At the r2SCAN+rVV10 level, Ba2Mn2SbAs3 (space group Imm2, No. 44) shows a calculated bandgap energy of 0.2 eV.
At the optB86b-vdW level, KErTe2 (space group R-3m) (remark: 4f levels left out) shows a calculated bandgap energy of 1.3 eV.
According to hybrid DFT (HSE06), SrLu2ZnO5 (space group Cmcm, No. 63) has a calculated bandgap energy of 4.9 eV.
At the DFT (r2SCAN) level, BiB2AsO6 (space group Pc) shows a calculated bandgap energy of 4.5 eV.
According to hybrid DFT (HSE06), Mg5ZnP2N2 (space group I422) has a calculated bandgap energy of 2.1 eV.
At the hybrid DFT (HSE06) level, Ti3PdPt2Sn3 (space group Imm2) shows a calculated bandgap energy of 1.1 eV.
At the DFT (r2SCAN) level, NaLaS4 (space group I422, No. 97) shows a calculated bandgap energy of 1.6 eV.
At the hybrid DFT (HSE06) level, LaHfO2N (space group Ima2) shows a calculated bandgap energy of 3.5 eV. In the lab, LaHfO2N (Pnma) shows a band gap of 3.35 eV.
At the hybrid DFT (HSE06) level, BeI2 (space group I-42d, No. 122) shows a calculated bandgap energy of 4.7 eV.
At the G0W0 with spin-orbit coupling level, BaHI (space group P4/nmm) shows a calculated bandgap energy of 4.5 eV.
According to DFT (r2SCAN), BaCu3InS4 (space group Ama2, No. 40) has a calculated bandgap energy of 1.1 eV. In the lab, it shows a band gap of 2.02 eV (UV-vis diffuse reflectance).
According to DFT (PBE), YMnGe (space group Pnma, No. 62) has a calculated bandgap energy of 0.0 eV.
At the DFT (r2SCAN) level, Mo3Mn3B8 (space group Pmm2, No. 25) shows a calculated bandgap energy of 0.0 eV.
According to hybrid DFT (HSE06), 1T'''-MoS2 (space group P31m) has a calculated bandgap energy of 1.0 eV.
According to hybrid DFT (HSE06), Na2CO2(C2O4) (space group C2/m, No. 12) has a calculated bandgap energy of 5.1 eV.
According to hybrid DFT (HSE06), YCuTeSe (space group P3m1, No. 156) has a calculated bandgap energy of 1.6 eV.
At the GW (G₀W₀@HSE06) level, LiScCuGa (space group F-43m, No. 216) (start: HSE06) shows a calculated bandgap energy of 0.2 eV.
At the hybrid DFT (HSE06) level, Sr2ZrO4 (space group Cmce, No. 64) shows a calculated bandgap energy of 5.0 eV.
According to DFT (r2SCAN), LiInRh4O8 (space group F-43m, No. 216) has a calculated bandgap energy of 0.9 eV.
According to DFT (PBE), BaSr2Sb2 (space group P-3m1) has a calculated bandgap energy of 1.2 eV.
According to hybrid DFT (HSE06), ordered Mg0.5Cd0.5S (space group F-43m, No. 216) has a calculated bandgap energy of 3.0 eV.
At the PBE0 level, Sc2O2(SO4) (space group I222, No. 23) shows a calculated bandgap energy of 6.4 eV.
According to hybrid DFT (HSE06), Li2SnF6 (space group P-31m, No. 162) has a calculated bandgap energy of 7.9 eV.
At the hybrid DFT (HSE06) level, Ba3TaO4(AsO4) (space group R3m, No. 160) shows a calculated bandgap energy of 6.1 eV.